Calculated properties

| compound | space group | system | experiment | method | remark | calculated energy gap [eV] |
|---|---|---|---|---|---|---|
| Co2ZrSi2 | I4/mmm, No. 139 | -3% uniaxial strain along [100], other dimensions held | - | HSE | - | 0.00 |
| Cs2PdF3Br | Amm2 | - | - | HSE | - | 3.45 |
| ScGe2 | Cmcm, No. 63 | +1.12% shear strain between [100] and [001] | unstrained ScGe2 (Cmcm): band gap = 0 eV (a metal, no gap) | HISS | - | 0.00 |
| NiAgCu2In2 | P3m1 | - | - | WC | - | 0.00 |
| POCl3 | Pmn2_1, No. 31 | at 4.5 GPa | - | B3LYP | - | 6.66 |
| WAlO4 | C2/m | +2.4% biaxial strain in the (001) plane | - | r²SCAN0 | - | 3.24 |
| Cu3NbSe4 | I-42m, No. 121 | - | Cu3NbSe4 (P-43m): band gap = 2.13 eV (optical) | PBEsol+SOC | doubtful: the gap is so narrow that the bands may be crossed or inverted | 0.14 |
| KYSe2 | R-3m, No. 166 | - | - | OFR2 | - | 2.05 |
| InGaS3 | Cmc21 | - | InGaS3 (P61): band gap = 2.73 eV (imaging spectroscopic ellipsometry) | HSE06+D3(BJ) | - | 2.81 |
| Hf3Nb3Ru4Ir2 | P4/mmm, No. 123 | on the lattice of Hf3Zr3Ru4Ir2 | - | PBEsol+DMFT | - | 0.00 |
| Y3Ni2Zn3 | P-62m | on the lattice of Y3Ni2Ag3 | - | r²SCAN | - | 0.00 |
| CaTiF6 | Fm-3m, No. 225 | - | - | LDA | - | 4.86 |
| HfPdCdAl | F-43m, No. 216 | - | - | MS-PBEl | - | 0.00 |
| AuGeSb | P213 | - | - | HSE | - | 0.00 |
| C8H28F6N2O4V2 | P-1, No. 2 | at 0.5 GPa | - | HSE06+D3(BJ) | - | 4.51 |
| Ba4AgAuO6 | Cmcm, No. 63 | at 20 GPa | - | optB88-vdW | - | 1.64 |
| PbSiGe2 | Amm2, No. 38 | - | - | r²SCAN | - | 0.00 |
| Mo2Au | I4/mmm | - | - | HSEsol | - | 0.00 |
| ZnGa2Po4 | Ama2, No. 40 | - | - | HSE | - | 0.18 |
| C12H10O2 | P2_1/c, No. 14 | - | - | r²SCAN+D4 | - | 2.56 |
| MgBe4SSe4 | R3m, No. 160 | +3% biaxial strain in the (10-10) plane | - | HSE | - | 2.82 |
| NiSi | C2/c, No. 15 | - | NiSi (Pnma): band gap = 0 eV (metallic, no gap) | GGA-PBEsol | - | 0.00 |
| Cd2Hg3S5 | R3m | +2.4% uniaxial strain along [1-100], other dimensions held | - | HSE | - | 0.86 |
| C28H16N2 | C2/c, No. 15 | +1.2% shear strain between [010] and [001] | - | HSE06+D3(BJ) | - | 2.17 |